First-principles data

crystal	symmetry	lab value	functional	remark	atomic volume [Å^3/atom]
Mo2C	Pbcn	-	r2SCAN meta-GGA	-	12
Hg2SO4	P2/c	volume = 16.61 Å³/atom (diffraction)	revPBE	-	21
α-MoO3	Pnma	volume = 12.68 Å³/atom (293 K, diffraction)	DFT-LDA	-	12
BaCoF4	Cmc21	volume = 15.11 Å³/atom (296 K, diffraction)	PBE0	-	15
KTiO(AsO4)	Pna21	volume = 14.56 Å³/atom (diffraction)	B3LYP	-	15
zinc-blende CdS	-	volume = 24.81 Å³/atom (diffraction)	AM05	-	25
NaSb	P21/c	volume = 29.80 Å³/atom (diffraction)	AM05	-	30
Sn2BaS5	Pccn	volume = 25.21 Å³/atom (293 K, diffraction)	DFT (PBE)	-	27
SbAs	R3m	SbAs (R-3m): volume = 25.35 Å³/atom (diffraction)	DFT (PBE)	-	27
B2 AgSc	-	volume = 19.86 Å³/atom (diffraction)	revPBE+D3	-	19
yellow-phase PbCsI3	-	volume = 47.46 Å³/atom (295 K, diffraction)	BLYP	-	54
half-Heusler BiPdGd	-	-	PBE+D3	-	25
Cr2O3	R-3c	volume = 9.62 Å³/atom (diffraction)	BLYP	-	10
PbCu2O2	C2/c	volume = 15.08 Å³/atom (diffraction)	HSE06+D3	-	14
chalcopyrite GaCuTe2	I-42d	-	r2SCAN meta-GGA	-	27
SnCu2Tl2S4	Ibam	volume = 22.58 Å³/atom (175 K, diffraction)	r2SCAN meta-GGA	-	23
NaCl-type BaTe	-	volume = 42.62 Å³/atom (diffraction)	DFT (PBEsol)	-	42
delafossite CuGaO2	R-3m	volume = 11.32 Å³/atom (diffraction)	DFT (PBE)	-	11
Ti6Na2O13	C2/m	volume = 12.20 Å³/atom (diffraction)	r2SCAN meta-GGA	-	12
Be	P63/mmc	volume = 8.11 Å³/atom (diffraction)	SCAN	-	8
Ti3Na2O7	P21/m	volume = 12.16 Å³/atom (diffraction)	rVV10	-	12
monoclinic Ga2Se3	-	volume = 24.56 Å³/atom (diffraction)	revPBE	-	27
ScAg2	I4/mmm	-	BEEF-vdW	-	20
CuLaOSe	P4/nmm	volume = 18.19 Å³/atom (diffraction)	DFT (PBE)	-	18
C14 Mg2Ca	-	volume = 28.62 Å³/atom (diffraction)	optB88-vdW	-	28
hcp Co	-	volume = 11.07 Å³/atom (diffraction)	optB86b-vdW	-	11
AgTi2	I4/mmm	-	HSE06 hybrid DFT	-	17
Cr3Si	Pm-3n	volume = 11.81 Å³/atom (diffraction)	rVV10	-	12
α-NiS	-	volume = 13.60 Å³/atom (diffraction)	HSEsol	-	14
Al2Be3Si6O18 beryl	-	volume = 11.63 Å³/atom (diffraction)	PBEsol, at 300 K with vibrations, on the crystal relaxed again in that	-	12
orthorhombic CrB	-	volume = 8.50 Å³/atom (diffraction)	BEEF-vdW	-	8
hexagonal graphite (C)	-	volume = 8.82 Å³/atom (diffraction)	RPBE	it relaxed far from the starting structure	13